Simulation summary

GFN1-xTB (tight binding) predicts that W3NbS8 (space group P-6m2) (-1% (0001) biaxial strain) has a computed band gap of 0.00 eV. PBE gives Li2CuBr3 (space group P-3m1) a computed band gap of 2.14 eV. HSE06@PBE gives ordered Hf0.25Zr0.75O2 (space group P-4m2) (+2% uniaxial strain parallel to [110]) a computed band gap of 5.98 eV. HSE06 gives a 2D form of GeBiSbTe4 (uniaxial ΔL/L0 = +1% along the in-plane direction orthogonal to a shortest lattice vector) a computed band gap of 0.51 eV. rev-vdW-DF2 gives Zn5CdO6 (space group P3m1) (P = 16 GPa) (remark: doubtful: the gap is so narrow that the bands may be crossed or inverted) a computed band gap of 0.14 eV. HSE06@PBE predicts that ordered ZnS0.5Te0.5 (space group R3m) (-0.8% (0001) biaxial strain) has a computed band gap of 1.12 eV. When unstrained ZnS0.5Te0.5 (alloy) is measured, the band gap is 2.36 eV. LDA predicts that alpha-B6O (under uniaxial strain of -4.5% in the [0001] direction, other dimensions fixed) has a computed band gap of 2.03 eV. r2SCAN predicts that ZnMg2O3 (space group P-3m1) (-2.4% uniaxial strain parallel to [0001]) has a computed band gap of 4.04 eV. HSE06@PBE gives K3Sb2Cl9 (space group P321) (+3% biaxial strain in the (0001) plane, other dimensions held) a computed band gap of 3.31 eV. PW91 gives HfZrCoP (space group P21/m) a computed band gap of 0.00 eV. PBE gives tetragonal SnSrO3 a computed band gap of 1.63 eV. In experiments on SnSrO3 (perovskite, Pnma), the optical gap is 4.06 eV. PBE0@PBE predicts that WPb2O5 (space group C2/m) has a computed band gap of 4.75 eV. When it is measured, the band gap is 3.9 eV (powder, UV/Vis reflectance absorption edge). r²SCAN+D3(BJ) gives MoHfS4 (space group P-6m2) a computed band gap of 0.00 eV. HSE06 predicts that a 2D form of GeBi2Te4 (uniaxial strain εxx = +1%, x ∥ shortest lattice vector) (remark: doubtful: the k-points may have missed a band edge, or a crossing of bands) has a computed band gap of 1.34 eV. r²SCAN+D3(BJ) predicts that ordered Sn0.75Ge0.25Se2 (space group P2/m) has a computed band gap of 0.24 eV. PBE gives NbTa2CN2 (space group Pm) (+2.25% uniaxial strain parallel to [010]) a computed band gap of 0.00 eV. revPBE gives AgAl4 (space group P-6m2) a computed band gap of 0.00 eV. HSE03 predicts that Hf2SnPbO6 (space group P4/mmm) has a computed band gap of 2.82 eV. PBEsol predicts that Mo2Nb (space group P-3m1) ((0001) biaxial strain, ε∥ = +3.6%, ε⊥ = 0) has a computed band gap of 0.00 eV. PBEsol+D3(BJ) predicts that CuLiAg2Lu4S8 (space group Cm) (-2.25% (001) biaxial strain) has a computed band gap of 1.63 eV. HSE06@PBE gives AlIn2P3 (space group I-4m2) a computed band gap of 2.09 eV. PBEsol gives W3V2 (space group C2/m) (+2.4% uniaxial strain parallel to [001]) a computed band gap of 0.00 eV. HSE06@PBE gives a 2D form of PbSb2Te4 a computed band gap of 1.16 eV. PBE0 gives Sn2Pb3S2Se3 (space group R3m) (+1.5% (001) biaxial strain) (remark: doubtful: the step to a band edge, which was taken from another method's bands, may not hold here) a computed band gap of 0.68 eV. HSE06@PBE gives ordered Sn0.5Si0.5O2 (space group Cmmm) (+0.5% (010) biaxial strain) a computed band gap of 3.90 eV. AM05 predicts that MoCrO6 (space group P21/m) ((001) biaxial strain, ε∥ = -2.25%, ε⊥ = 0) has a computed band gap of 1.28 eV. GFN1-xTB (tight binding) predicts that Si2CGe (space group Cm) (remark: doubtful: so small a gap may close between the k-points) has a computed band gap of 0.03 eV. HSE06@PBE gives ordered Sn0.5Ge0.5S0.5Se0.5 (space group Pmc21) (-2% (001) biaxial strain) a computed band gap of 0.73 eV. LDA gives α-quartz GeO2 (space group P3121) a computed band gap of 3.31 eV. In the lab, GeO2 (P3121) shows a band gap of 6.6 eV (hexagonal, quartz type). PBE gives GaAgK2Cl6 (space group Fm-3m) a computed band gap of 0.74 eV. optB88-vdW gives WSeTe (space group P-6m2) a computed band gap of 0.45 eV. PBE predicts that ThCr2Si2-type Ni2BaAs2 (P = 3 GPa) has a computed band gap of 0.00 eV. In experiments on Ni2BaAs2 (I4/mmm) at ambient pressure, the band gap is 0 eV (metallic, no gap).